1. Cd2SSe [P3m1], +1.5% uniaxial strain along [11-20], other dimensions held: PBE0@PBE calculated E_g (direct) 2.284 eV
2. Mg4Se3Te [P3m1], +1.6% uniaxial strain along [1-100], other dimensions held: HSE06@PBE calculated E_g (direct) 2.404 eV
3. titanium dioxide [P42/mnm], on the lattice of HfO2: PBE calculated E_g (direct) 1.575 eV; vs measured: unstrained TiO2 (anatase, I41/amd): smallest direct gap 3.98 eV (experiment quoted from earlier work)
4. rock-salt GaN [Fm-3m], -3% biaxial strain in the (001) plane: HSE06@PBE calculated E_g (direct) 3.464 eV; vs measured: unstrained GaN (P63mc): band gap 3.34 eV
5. InGaAlAs3 [Cm], +1% uniaxial strain along [001], other dimensions held: PBEsol calculated E_g (direct) 0.436 eV
6. InGaAlP3 [P3m1], +1% biaxial strain in the (0001) plane: PBEsol calculated E_g (direct) 0.980 eV
7. HfSn5N8 [I-4]: HSE06@PBE calculated E_g (direct) 1.421 eV
8. MgSn5O6 [Cm], at 6 GPa: HSE06@PBE calculated E_g (direct) 1.183 eV
9. beta-Sn3N4 [P63/m], started as P63: vdW-DF2 (remark: doubtful: the gap is so narrow that the bands may be crossed or inverted) calculated E_g (direct) 0.121 eV; vs measured: Sn3N4 (Fd-3m): band gap 1.6 eV (powder, soft X-ray absorption and emission spectroscopy)
10. zirconium tetrachloride [P2/c], -1.2% biaxial strain in the (001) plane: HSE06@PBE calculated E_g (direct) 5.183 eV
11. Cs4PbSnSe6 [Cm], +3% biaxial strain in the (001) plane: HSE06@PBE calculated E_g (direct) 1.940 eV
12. galena (lead sulfide), +3.6% uniaxial strain along [111], other dimensions held: LDA calculated E_g (direct) 0.431 eV; vs measured: unstrained PbS (rocksalt, Fm-3m): smallest direct gap 0.41 eV (300 K, direct)
13. InAlPAs [P3m1], +1% biaxial strain in the (0001) plane, other dimensions held: GW (G0W0@PBE) calculated E_g (direct) 1.829 eV
14. Ga2AlAs3 [P3m1]: r2SCAN calculated E_g (direct) 1.249 eV
15. MgCdSn2O6 [R3], +0.5% biaxial strain in the (0001) plane: PBEsol+D3 calculated E_g (direct) 1.704 eV
16. AlIn2N3 [Cmcm]: HSE06@PBE calculated E_g (direct) 1.542 eV
17. layered lithium cobalt oxide [R-3m], +1% uniaxial strain along [0001]: GW (G0W0@PBE) calculated E_g (direct) 1.916 eV
18. GeSi7 [Cm]: GFN1-xTB (tight binding) calculated E_g (direct) 0.710 eV
19. lead bromide [Cmce], +1% biaxial strain in the (001) plane: HSE06 calculated E_g (direct) 3.463 eV; vs measured: unstrained PbBr2 (Pnma): band gap 4.23 eV (from exciton spectrum)
20. rock-salt LiCl [Fm-3m]: GW (G0W0@PBE) calculated E_g (direct) 9.081 eV; vs measured: band gap 9.4 eV
21. cubic double perovskite barium magnesium tungstate: PBE calculated E_g (direct) 2.915 eV
22. orthorhombic zinc silicon nitride, -1% uniaxial strain along [001]: HSE06 calculated E_g (direct) 5.247 eV
23. lanthanum stannate pyrochlore, on the lattice of La2Pt2O7: HSE06@PBE calculated E_g (direct) 4.994 eV; vs measured: unstrained La2Sn2O7 (cubic, Fd-3m): optical gap 3.93 eV (hydrothermal powder, 13 nm crystallites, from absorption edge, UV-vis diffuse reflectance)
24. SnZnSe2, two-dimensional structure: HSE06@PBE calculated E_g (direct) 2.244 eV
25. silica [I41/amd]: PBE+D3 calculated E_g (direct) 6.486 eV; vs measured: SiO2 (P42/mnm): optical gap 8.75 eV (single crystal, 290 K, optical absorption threshold)
26. aluminum sulfide [Cc], on the lattice of Ga2S3: PBE+D3(BJ) calculated E_g (direct) 2.783 eV; vs measured: unstrained Al2S3 (α, P61): band gap 4.1 eV (300 K)
27. SiGe [Cm]: GLLB-SC calculated E_g (direct) 0.695 eV
28. A-lanthanum oxide, -3% biaxial strain in the (0001) plane: PBE+D3(BJ) calculated E_g (direct) 3.980 eV; vs measured: La2O3 (C-form, Ia-3): optical gap 5.6 eV (film, onset of strong absorption, UV absorption edge)
29. WMoTe4, two-dimensional structure, +0.8% biaxial strain in its plane: HSE06 calculated E_g (direct) 1.461 eV
30. SnGe5Si10 [P1]: GFN1-xTB (tight binding) calculated E_g (direct) 0.259 eV
31. InGa3O6 [Cm]: revPBE+D3(BJ) calculated E_g (direct) 1.367 eV; vs measured: In0.5Ga1.5O3 (alloy, monoclinic beta-Ga2O3 type (dominant), C2/m): band gap 4.55 eV (film)
32. Ge2Si [C2/m], +1% biaxial strain in the (001) plane: GW (G0W0@PBEsol) calculated E_g (direct) 1.446 eV